Calculations on intermetallic LiRuZn2 in Fm-3m, No. 225 with PET-OMAD-S (machine-learned potential) yield a formation energy of -0.09 eV per atom.
With LDA, we obtain for molybdenum rhenium telluride (MoReTe4) in R3m, No. 160 (remark: doubtful: it includes the strain energy of another functional's geometry) a formation energy of 0.05 eV per atom.
With TPSS, we obtain for potassium yttrium cadmium nitride (KYCdN2) in P-4m2, No. 115 (remark: doubtful: it includes the strain energy of another functional's geometry) a formation energy of -0.33 eV per atom.
Calculations on M'-YTaO4 in P2/c with PBEsol yield a formation energy of -3.34 eV per atom. Measurements on YTaO4 (P2/c) find a formation enthalpy of -2067 kJ/mol (M' monoclinic, powder, 298 K, oxide melt solution calorimetry with literature oxide enthalpies).
Calculations on tantalum hafnium nitride (TaHf2N3) in Cm, No. 8 with PBEsol yield a formation energy of -1.49 eV per atom.
With TPSS, we obtain for tin silicide (SnSi5) in P3m1, No. 156 a formation energy of 0.12 eV per atom.
Calculations on Li3MnNi4O8 in C2/m with PBE+U yield a formation energy of -1.66 eV per atom.
With MACE-MPA-0 (machine-learned potential), we obtain for Si3Ge5 in P-43m, No. 215 a formation energy of 0.02 eV per atom.